Calculated properties

At the rev-vdW-DF2 level, a freestanding sheet of rhombohedral GeSiO3 [R-3] (2 layers) shows an E_vac − E_CBM of 2.46 eV.
According to GGA-PBE, a neutral In vacancy (site 3 of 6) in In8TeSeS6 [Cm] (32-atom cell) has a mean radial displacement of the defect's first coordination shell (positive outward) of 0.220 Å and a maximum host-atom displacement of 0.717 Å.
According to vdW-DF-C09, the point defect V_{H}^0 in tetragonal Li2PdH4 [I4/mmm] (28-atom cell) (remark: doubtful: the moment doesn't fit the electron count, so bands are partly filled on this k-mesh) has a total magnetic moment per cell of 0.886 Bohr magnetons and a largest local magnetic moment (spin contribution) of 0.291 Bohr magnetons.
According to GGA-PBE, a neutral Hf interstitial in HfO2 [P42/nmc] (under +3% of biaxial strain in the (001) plane, 24-atom cell, O-rich) (remark: doubtful: it includes the strain energy of another functional's geometry) has a formation energy E_f of 14.57 eV.
At the GGA-PBE level, orthorhombic HfZr2CN2 (0 1 0) [Imm2] (6.9 Å film) shows a mean nearest-neighbor separation of 2.245 Å, an extent of the slab's atomic coordinates along the surface normal of 4.721 Å and a shortest interatomic distance d_min of 2.171 Å.
According to GGA-PBEsol, orthorhombic TaW [Cmmm] has a N(E) within ~0.2 eV of EF of 0.749 states/eV per atom and a mean Fermi velocity ⟨vF⟩ of 6.411 10⁵ m/s.
According to GGA-PBEsol, rutile-type ZrO2 has an atomic volume of 12.7 A^3/atom. As measured, ZrO2 (P21/c) has a volume of 11.70 Å³/atom (diffraction).
At the GGA-PBE level, the point defect V_{Si}^0 (4-fold site) in rhombohedral Ge2SiN4 [R3m] (28-atom cell, from the pure elements) shows a formation energy E_f of 9.31 eV.